{"formula": "spinel In2S4Zn", "xc": "r²SCAN", "lattice constant a [Å]": 10.64, "volumetric mass density [g/cc]": 4.666, "average distance from each atom to its closest neighbor [Å]": 2.447, "Zn–neighbour distance averaged over the 4 closest atoms [Å]": 2.378, "observed": "a = 10.59 Å (diffraction), density = 4.74 g/cm³ (spinel, prepared at 40 kbar and 670 K, quenched)"}
{"formula": "GeSSe", "sg": "P3m1", "xc": "r²SCAN+D3(BJ)", "lattice constant a [Å]": 3.501, "lattice parameter c [Å]": 5.996, "volumetric mass density [g/cc]": 4.791, "average distance from each atom to its closest neighbor [Å]": 2.466, "avg. interlayer spacing [Å]": 5.996, "observed": "GeSSe (β): density = 3.6 g/cm³ (phase obtained by shock compression)"}
{"formula": "Al4PAs3", "sg": "Pmm2", "case": "S substituting for P, under -2.4% of biaxial strain in the (001) plane, 1 in 4", "xc": "GGA-PBEsol", "lattice constant a [Å]": 3.889, "unit-cell parameter b [Å]": 7.780, "lattice parameter c [Å]": 5.741, "avg. dopant–NN distance (4 neighbors) [Å]": 2.419, "ΔV_atom/V_atom [%]": -0.105}
{"formula": "ordered Ga0.4Al0.6", "sg": "C2/m", "case": "Sn dopant on a Ga site, 1 in 16", "xc": "GGA-PBE", "lattice constant a [Å]": 9.735, "unit-cell parameter b [Å]": 2.911, "lattice parameter c [Å]": 7.100, "avg. dopant–NN distance (12 neighbors) [Å]": 3.009, "ΔV_atom/V_atom [%]": 1.711}
{"formula": "NiSi2", "case": "thin film exposing the (111) face, about 12 Å thick", "xc": "GGA-PBEsol", "lattice constant a [Å]": 3.810, "average distance from each atom to its closest neighbor [Å]": 2.311, "thickness d from the bottommost to the topmost atom [Å]": 10.66}
{"formula": "CGe2Si", "sg": "P-4m2", "case": "Ga dopant on a Si site, 1 in 8", "xc": "GGA-PBEsol", "lattice constant a [Å]": 3.546, "lattice parameter c [Å]": 5.233, "avg. dopant–NN distance (4 neighbors) [Å]": 2.369, "ΔV_atom/V_atom [%]": 0.191}
{"formula": "BiSi2NbO8", "sg": "I-4m2", "case": "B substituting for Si (site 1 of 2), 1 in 6", "xc": "GGA-PBE", "lattice constant a [Å]": 6.867, "lattice parameter c [Å]": 6.014, "avg. dopant–NN distance (4 neighbors) [Å]": 1.705, "ΔV_atom/V_atom [%]": -0.432}
{"formula": "Al6GaP7", "sg": "Cm", "case": "Ti dopant on an Al site (site 3 of 6), 1 in 18", "xc": "r²SCAN", "lattice constant a [Å]": 16.86, "unit-cell parameter b [Å]": 3.886, "lattice parameter c [Å]": 9.501, "avg. dopant–NN distance (4 neighbors) [Å]": 2.437, "ΔV_atom/V_atom [%]": 0.601}
{"formula": "SiO2", "sg": "C2", "case": "Sb substituting for Si (site 3 of 3), 1 in 8", "xc": "GGA-PBE", "lattice constant a [Å]": 7.667, "unit-cell parameter b [Å]": 12.15, "lattice parameter c [Å]": 5.158, "avg. dopant–NN distance (4 neighbors) [Å]": 2.004, "ΔV_atom/V_atom [%]": 0.725}
{"formula": "Bi2ClLuO4", "sg": "P4/mmm", "xc": "GGA-PBE", "lattice constant a [Å]": 3.855, "lattice parameter c [Å]": 9.042, "observed": "a = 3.823, c = 8.856 Å (diffraction)"}
{"formula": "Cu2LaSi2", "sg": "I4/mmm", "case": "Ga dopant on a Si site, 1 in 10", "xc": "GGA-PBEsol", "lattice constant a [Å]": 4.128, "lattice parameter c [Å]": 9.817, "avg. dopant–NN distance (5 neighbors) [Å]": 2.475, "ΔV_atom/V_atom [%]": 0.764}
{"formula": "O3SrTi", "sg": "P4/mbm", "case": "F dopant on an O site (site 2 of 2), 1 in 18", "xc": "GGA-PBEsol", "lattice constant a [Å]": 5.508, "lattice parameter c [Å]": 3.926, "avg. dopant–NN distance (2 neighbors) [Å]": 2.091, "ΔV_atom/V_atom [%]": 0.735}
{"formula": "CsH2PO4", "sg": "P21", "xc": "r²SCAN", "lattice constant a [Å]": 4.920, "unit-cell parameter b [Å]": 6.310, "lattice parameter c [Å]": 7.915, "lattice angle β of the conventional cell [°]": 107.1, "observed": "a = 7.899, b = 6.294, c = 4.898 Å (100 K, on the paper's own axes)"}
{"formula": "Ga4Mn", "sg": "R-3m", "xc": "GGA-PBE", "lattice constant a [Å]": 7.938, "lattice parameter c [Å]": 4.854}
{"formula": "CdFeO2", "sg": "R-3m", "xc": "GGA-PBE", "lattice constant a [Å]": 3.134, "lattice parameter c [Å]": 16.74}
{"formula": "HfSSi", "sg": "P4/nmm", "case": "Pb dopant on a Hf site, under -1% of biaxial strain in the (001) plane, 1 in 8", "xc": "GGA-PBEsol", "lattice constant a [Å]": 3.468, "lattice parameter c [Å]": 8.212, "avg. dopant–NN distance (9 neighbors) [Å]": 2.844, "ΔV_atom/V_atom [%]": 2.625}
{"formula": "cubic perovskite CsCaF3", "sg": "Pm-3m", "case": "Bi substituting for Ca, 1 in 7", "xc": "GGA-PBEsol", "lattice constant a [Å]": 4.538, "avg. dopant–NN distance (6 neighbors) [Å]": 2.388, "ΔV_atom/V_atom [%]": 2.678}
{"formula": "BGaAlSb3", "sg": "P3m1", "xc": "GGA-PBEsol", "lattice constant a [Å]": 4.125, "lattice parameter c [Å]": 10.26, "volumetric mass density [g/cc]": 5.191, "average distance from each atom to its closest neighbor [Å]": 2.466, "minimum distance between any two atoms [Å]": 2.277}
{"formula": "Ta3Zr2", "sg": "R-3m", "xc": "GGA-PBEsol", "lattice constant a [Å]": 4.755, "lattice parameter c [Å]": 14.64}
{"formula": "F8Na3Pa", "sg": "I4/mmm", "case": "Sr dopant on a Na site (site 1 of 2), 1 in 6", "xc": "GGA-PBEsol", "lattice constant a [Å]": 5.561, "lattice parameter c [Å]": 10.96, "avg. dopant–NN distance (8 neighbors) [Å]": 2.440, "ΔV_atom/V_atom [%]": 4.852}
{"formula": "KLaO2", "sg": "R-3m", "xc": "GGA-PBEsol", "lattice constant a [Å]": 3.690, "lattice parameter c [Å]": 18.53, "observed": "a = 3.7, c = 18.71 Å (α-NaFeO2 type, X-ray powder diffraction)"}
{"formula": "C15 V2Zr", "sg": "Fd-3m", "case": "Ta dopant on a vanadium site, 6.25% Ta", "xc": "GGA-PBE", "lattice constant a [Å]": 7.390, "avg. dopant–NN distance (6 neighbors) [Å]": 2.698, "ΔV_atom/V_atom [%]": 1.524}
{"formula": "Fe2NiPt", "sg": "P4/mmm", "case": "Co dopant on a Ni site, 25% Co", "xc": "GGA-PBEsol", "lattice constant a [Å]": 3.648, "lattice parameter c [Å]": 3.650, "avg. dopant–NN distance (12 neighbors) [Å]": 2.577, "ΔV_atom/V_atom [%]": 0.003}
{"formula": "Ga5AlAsSb5", "sg": "Pmm2", "xc": "GGA-PBEsol", "lattice constant a [Å]": 4.282, "unit-cell parameter b [Å]": 4.284, "lattice parameter c [Å]": 18.05}
{"formula": "MgN2Si", "sg": "R-3m", "xc": "GGA-PBEsol", "lattice constant a [Å]": 2.831, "lattice parameter c [Å]": 14.57, "volumetric mass density [g/cc]": 3.959, "average distance from each atom to its closest neighbor [Å]": 1.985, "minimum distance between any two atoms [Å]": 1.928, "observed": "a = 2.838, c = 14.558 Å (powder); MgN2Si (Pna21): density = 3.12 g/cm³ (X-ray density, X-ray powder diffraction)"}
{"formula": "AlCoNiRu", "sg": "F-43m", "xc": "GGA-PBEsol", "lattice constant a [Å]": 5.745}
{"formula": "IrSi2Ti", "sg": "Pmc21", "xc": "r²SCAN", "lattice constant a [Å]": 3.835, "unit-cell parameter b [Å]": 4.639, "lattice parameter c [Å]": 6.360}
{"formula": "Pt6GaBi", "sg": "P4/mmm", "case": "Hg substituting for Ga, 1 in 4", "xc": "GGA-PBE", "lattice constant a [Å]": 4.097, "lattice parameter c [Å]": 8.034, "avg. dopant–NN distance (12 neighbors) [Å]": 2.883, "ΔV_atom/V_atom [%]": 1.022}
{"formula": "CsCl-type YZn", "case": "Hg dopant on a Zn site, 1 in 16", "xc": "GGA-PBEsol", "lattice constant a [Å]": 3.526, "avg. dopant–NN distance (8 neighbors) [Å]": 3.113, "ΔV_atom/V_atom [%]": 1.260}
{"formula": "zinc-blende SeZn", "xc": "DFT-LDA", "lattice constant a [Å]": 5.556, "volumetric mass density [g/cc]": 5.590, "average distance from each atom to its closest neighbor [Å]": 2.406, "minimum distance between any two atoms [Å]": 2.406, "observed": "a = 5.667 Å (zinc blende, 300 K), density = 5.27 g/cm³ (Irtran 4)"}
{"formula": "ScBi2AlO6", "sg": "R-3", "case": "Sn substituting for Bi, 1 in 8", "xc": "GGA-PBEsol", "lattice constant a [Å]": 5.609, "lattice parameter c [Å]": 13.24, "avg. dopant–NN distance (6 neighbors) [Å]": 2.302, "ΔV_atom/V_atom [%]": -0.450}
{"formula": "InGa2N3", "sg": "P3m1", "case": "Ge substituting for Ga (site 2 of 4), 1 in 12", "xc": "GGA-PBEsol", "lattice constant a [Å]": 3.296, "lattice parameter c [Å]": 16.32, "avg. dopant–NN distance (4 neighbors) [Å]": 1.923, "ΔV_atom/V_atom [%]": 0.786}